TiNb2Mo3 in Cmm2, no. 35 by MACE-MPA-0 (machine-learned potential) -> B_0 207 GPa
SrCaZnBiAs in Cmc2_1, no. 36 by PBEsol -> polycrystalline shear modulus in the Voigt-Reuss-Hill approximation 28.84 GPa, Hill Young's modulus E_H 70.75 GPa, highest Gamma-point phonon wavenumber of the calculated cell 242.7 cm⁻¹, mixing enthalpy with respect to Cmc21 SrCaZnAs2 and Cmc21 SrCaZnBi2 2.484 meV per atom, polycrystalline Poisson's ratio ν (Hill average) 0.227, polycrystalline longitudinal sound velocity 3.738 km s⁻¹
MnIr2 in Cmmm, +2.4% uniaxial strain along [010] by SevenNet-l3i5 (machine-learned potential) -> volume per atom 14 Å³ per atom
kesterite Cu2ZnGeS4 in I-4, no. 82 by r2SCAN (remark: without LO-TO splitting) -> highest-frequency Γ mode without LO–TO splitting 367 cm⁻¹
La2AlSi2 in Immm, no. 71 by PBEsol -> min. optical phonon freq. at Γ (imag. as negative) 93.27 cm⁻¹
GaIn3As3Sb in Cm by rSCAN (remark: doubtful: the gap is so narrow that the bands may be crossed or inverted) -> calculated E_g (direct) 0.072 eV
Heusler Co2MnSn by LDA -> volume per atom 12 Å³ per atom [expt.: volume 13.57 Å³/atom (diffraction)]
SiC in P-6m2, no. 187 by r2SCAN0 -> calculated electronic band gap 3.5 eV [expt.: SiC (α (mainly 6H), P63mc): band gap 2.86 eV (298 K)]